Computed values

Task: estimate the HSE06 result for a neutral Sr vacancy in SrS2 (space group C2/c) (24-atom cell) (remark: doubtful: the moment doesn't fit the electron count, so bands are partly filled on this k-mesh).
Answer: theoretical widest gap in the density of states around E_F 1.776 eV, theoretical HOMO-LUMO energy gap ΔE_HL 0.000 eV, total spin magnetic moment of the cell 1.252 μB and largest atomic spin magnetic moment 0.151 μB
When SrS2 (C2/c) is measured, the band gap is 2.47 eV (nanostructure, diffuse reflectance).

Task: estimate the rVV10 result for a neutral Fr self-interstitial in Fr4AuCl3 (space group Cmmm) (32-atom supercell, referenced to the pure elements) (remark: doubtful: it includes the strain energy of another functional's geometry).
Answer: energy of formation 1.1 eV

Q: What does r2SCAN give for the (010) surface of brookite TiO2 (space group Pbca) (9.2 Å film)?
A: The electron affinity is 5.3 eV.
In the lab, TiO2 (phase not stated) shows an electron affinity of 3.9 eV.

Task: estimate the HSE06 result for Ge3Si (space group Pmmn).
Answer: theoretical widest gap in the density of states around E_F 0.935 eV and theoretical HOMO-LUMO energy gap ΔE_HL 0.935 eV